Calculated properties

According to r2SCAN, cubic perovskite caesium lead triiodide has a cell volume per atom of 51.2 Å³ per atom. As measured, CsPbI3 (Pnma) has a volume of 47.46 Å³/atom (295 K, diffraction). At the PBEsol level, a neutral Ca vacancy defect in barium calcium tungsten oxide (Ba2CaWO6) (space group I4/m, #87) (40-atom cell, from the pure elements) shows a formation energy E_f of 9.42 eV. According to HSE06, HfSnGe2Si4O16 (space group C2, #5) (remark: doubtful: it includes the strain energy of another functional's geometry) has a ΔH_mix relative to SnGeSi2O8 (C2) and HfGeSi2O8 (C2) of 0.449 meV/atom. At the PBEsol level, a (100)-oriented PtPdGe2 surface (space group Pmn21, #31) (7.3 Å film) shows a surface energy γ of 1.40 J/m^2. At the TPSS level, VAlSb (space group P3112) shows an electronic density of states near the Fermi level (within about 0.4 eV) of 0.547 states/eV per atom, a spin polarization near the Fermi level of 11.48 % and a largest local magnetic moment (spin contribution) of 0.585 Bohr magnetons. At the r2SCAN+D3(BJ) level, ordered SnSe1.75S0.25 (space group P3m1, #156) shows a harmonic average of the effective mass of holes over crystal directions of 0.597 m_e, a largest normal-mode wavenumber at the simulation cell's Brillouin-zone center of 289.1 cm-1 and a ΔH_mix relative to SnS2 (P-3m1) and SnSe2 (P-3m1) of 3.301 meV/atom. According to PBE, a neutral Ge vacancy defect in ordered Sn0.5Ge0.25Si0.25 (space group R3m, #160) (28-atom cell, from the pure elements) has a formation energy E_f of -0.07 eV. According to HSE06, a (11-20)-oriented ordered CdS0.5Se0.5 surface (space group P3m1, #156) (6.3 Å film) has a valence band maximum below the vacuum level of 6.53 eV. At the PBE+D3(BJ) level, neutral Tl on the In site (site 2 of 2) in TlInN2 (space group P3m1, #156) (32-atom cell, from the pure elements) (remark: doubtful: it includes the strain energy of another functional's geometry) shows a formation energy E_f of 1.73 eV. According to PBE, ordered In0.5Al0.5P (space group P3m1, #156) has a calculated largest E_g near the Fermi energy of 1.486 eV and a calculated HOMO-LUMO gap of 1.486 eV. Experiment gives In0.5Al0.5P (alloy, F-43m) a smallest direct gap of 2.61 eV (film, 6e+17 carriers per cm³, p-type cladding layer in laser structure, photoreflectance). At the PBE level, Pb incorporated on the Al sublattice in LaYAl2O6 (space group R32, #155) (1 in 8) (remark: doubtful: it includes the strain energy of another functional's geometry) shows an energy of substitution of 8.23 eV. At the PBE level, the (010) surface of RhIrO4 (space group Cmmm) (9.5 Å film) shows an electronic density of states near the Fermi level (within about 0.2 eV) of 0.675 states/eV per atom. At the PBEsol level, a (010)-oriented Sc2InY2N5 surface (space group Immm, #71) (9.3 Å film) shows a calculated E_g^dir of 0.748 eV. According to PBE, neutral Si on the Ge site in Sn2GeSiO8 (space group P2/m, #10) (48-atom cell, from the pure elements) (remark: doubtful: it includes the strain energy of another functional's geometry) has a formation energy E_f of -3.01 eV. At the PBE level, a neutral Cd vacancy defect (next to 1 S and 3 Te) in Cd4ZnS2Te3 (space group Cm, #8) (30-atom cell) shows a calculated HOMO-LUMO gap of 0.000 eV and a calculated largest E_g near the Fermi energy of 0.213 eV. According to PBE, a (110)-oriented HfSnO4 surface (space group C2/m, #12) (11.3 Å film) has a surface energy γ of 0.84 J/m^2. According to r2SCAN+rVV10, a (11-20)-oriented Pb2SnSe3 surface (space group P-3m1, #164) (8.5 Å film) has a surface energy γ of 0.40 J/m^2. At the r2SCAN level, Si substituting for Sb (site 1 of 8) in GaAlSb2 (space group Cm) (12.5% Si) shows a lattice parameter a of 14.29 Å, a lattice constant b of 4.299 Å, a c of 14.96 Å, an average distance from the impurity site to the 4 nearest atoms of 2.456 Å and a volumetric strain based on volume per atom of -3.216 %. According to MACE-MPA-0 (machine-learned potential), a (111)-oriented antifluorite dirubidium selenide surface (4.6 Å film) has a surface energy γ of 0.14 J/m^2. According to PBEsol, a (001) film of VB (about 9 Å thick, with Ta for the outermost V) has a calculated band gap E_g of 0.00 eV. According to LDA, a (100) slab of aluminium thiophosphate (AlPS4) (space group I-4, #82) (8.3 Å film) has an EA of 4.70 eV. According to LDA, a thin (001)-oriented layer of VNi2 (about 8 Å thick) has an electronic density of states near the Fermi level (within about 0.2 eV) of 1.410 states/eV per atom. According to PBEsol, an ultrathin sheet of WSSe (remark: doubtful) has a valence band maximum below the vacuum level of 5.11 eV. At the PBE+D3(BJ) level, Hf2ZrSe3Te3 (space group Cm, #8) shows an electronic density of states near the Fermi level (within about 0.4 eV) of 0.239 states/eV per atom. According to r2SCAN, a (010)-oriented MoAl2 surface (space group Cmmm, #65) (6.1 Å film) (remark: doubtful: it includes the strain energy of another functional's geometry) has a surface energy γ of 1.98 J/m^2. At the optB88-vdW level, Ta incorporated on the Ti sublattice in Ti2CuZnSi4 (space group P-4m2, #115) (12.5% Ta) shows an electronic density of states near the Fermi level (within about 0.4 eV) of 0.229 states/eV per atom. At the PBEsol level, iron palladium (FePd) (space group P63/mmc, #194) shows a cell volume per atom of 13.3 Å³ per atom. At the MACE-MPA-0 (machine-learned potential) level, NiAl7 (space group I4/mmm, #139) shows a formation energy of -0.10 eV atom⁻¹. According to PBEsol, NaTl-type LiZn (space group Fd-3m) has a cell volume per atom of 14.0 Å³ per atom. Measurements on LiZn (Fd-3m) find a volume of 15.14 Å³/atom (diffraction). According to r2SCAN+rVV10, an ultrathin sheet of VPBr (space group P63mc, #186) (1 layer) has a magnetization M of 0.22 μB/atom. At the PBE level, Cd incorporated on the Zn sublattice in Ba2ZnSb2 (space group C2/c, #15) (1 in 6) (remark: doubtful: it includes the strain energy of another functional's geometry) shows an energy of substitution of 0.04 eV. At the vdW-DF-cx level, an ultrathin sheet of WAsBr (under +2% of biaxial strain in its plane) (remark: doubtful) shows an EA of 5.28 eV.